Q: What does r²SCAN give for CdPd3O4 (Pm-3n)?
A: The lattice constant a is 5.758 Å.
In experiments on it, a = 5.741 Å (NaxPt3O4 type).

Task: estimate the HSE12s result for the (100) face of Li₃ClI₂ (Imm2) (8.6 Å thick).
Answer: computed band gap 5.50 eV

Task: estimate the r²SCAN result for the (11-20) face of SrNiAl₂ (R-3m) (12.5 Å thick).
Answer: surface energy σ 1.13 J m-2

Task: estimate the r²SCAN result for the (100) face of Li₂BaAs₂ (I4/mmm) (13.5 Å thick).
Answer: ionisation energy 2.94 eV

Q: What does HSE give for a neutral N-site vacancy (VN) (site 5 of 7) in In₄Ga₃N₇ (R3m) (42-atom cell, chemical potentials of the pure elements) (remark: doubtful: it includes the strain energy of another functional's geometry)?
A: The formation enthalpy is 1.60 eV.

Task: estimate the r²SCAN+rVV10 result for zirconium pentatelluride (Cmcm).
Answer: lattice constant a 4.022 Å, lattice parameter b 14.78 Å and c-axis length 13.67 Å
In the lab, ZrTe5 (Cmcm) shows a = 3.98, b = 14.5, c = 13.72 Å (orthorhombic Cmcm, earlier experimental structure determination, on the paper's own axes).

Task: estimate the r²SCAN result for Sn substituting for Ge (4-fold site) in La2Rh4ZnGe3 (C222) (1 in 9).
Answer: lattice constant a 6.001 Å, lattice parameter b 6.005 Å, c-axis length 10.41 Å, ⟨dNN⟩ (dopant site, 4-fold coordination) 2.677 Å and ΔV/V (per-atom volumes) 1.333 %

Q: What does r²SCAN give for the (100) face of Zr₃Fe (Cmcm) (4.9 Å thick)?
A: The average nearest-neighbor distance is 2.565 Å, the geometric slab thickness excluding atomic radii is 3.409 Å and the shortest interatomic distance is 2.486 Å.

Q: What does WC give for Co₅NiGa₆ (Cmmm) (remark: doubtful: it includes the strain energy of another functional's geometry)?
A: The enthalpy of formation is -0.27 eV atom⁻¹.

Task: estimate the r²SCAN+D3(BJ) result for a neutral Ag-site vacancy (VAg) (14-fold site) in Sc₅Ag₄Al (P4/mmm) (40 atoms/cell).
Answer: density of states within about 0.4 eV of the Fermi energy 0.810 states/eV per atom

Q: What does HISS+SOC give for strontium arsenide (Immm)?
A: The computed band gap is 0.86 eV.

Task: estimate the HISS result for the (101) face of InGaTe₂ (I4/mcm) (7.8 Å thick).
Answer: computed band gap 0.77 eV

Q: What does r²SCAN give for a neutral Zr-site vacancy (VZr) in ZrNi₂Cu (I4/mmm) (32 atoms/cell)?
A: The density of states within about 0.4 eV of the Fermi energy is 0.478 states/eV per atom.

Q: What does MACE-MPA-0 (machine-learned potential) give for a substitutional As impurity at the Se site (AsSe) (site 2 of 2) in W₃Se₂Te₄ (P3m1) (1/8 substitution) (remark: doubtful: it includes the strain energy of another functional's geometry)?
A: The ΔE_sub is 1.25 eV.

Q: What does GGA-PBEsol give for a substitutional Ag impurity at the Si site (AgSi) in monoclinic Cu₂SiS₃ (1/6 substitution)?
A: The ΔE_sub is 2.07 eV.

Q: What does GGA-PBEsol give for the (100) surface of BaCuSF (P4/nmm) (4.0 Å film)?
A: The EA is 2.56 eV.